DFT results

Crystal & Symmetry & System & Theory & Remark & Theoretical energy gap [eV] & experiment \\
\hline
CuCNSe & R3m & - & DFT (PBEsol) & - & 1.82 & - \\
Na2MgZrSe4 & P2/m & - & MS0 & - & 1.09 & - \\
hexagonal RbIn2TlSe4 & P-6m2, #187 & -1% biaxial strain in the (10-10) plane & HSE06 hybrid DFT & - & 1.28 & - \\
orthorhombic Mg2PN3 & Cmc21, #36 & - & HSE06 hybrid DFT & - & 5.12 & band gap = 5.0 eV (powder, diffuse reflectance) \\
CrPdFe2Ni2 & Imm2 & - & PBEsol+DMFT & not the ground state & 0.00 & - \\
RbLiGeF6 & P312 & +3.6% shear strain between [0001] and [1-100] & DD-RSH-CAM & - & 13.96 & - \\
cubic Ta3As & Pm-3n, #223 & - & HSEsol & - & 0.00 & - \\
tetragonal Mn3FeAl4 & P4/mmm, #123 & - & HSE03 & doubtful: it relaxed to a cell whose proportions differ from the given one's by over 8% & 0.00 & - \\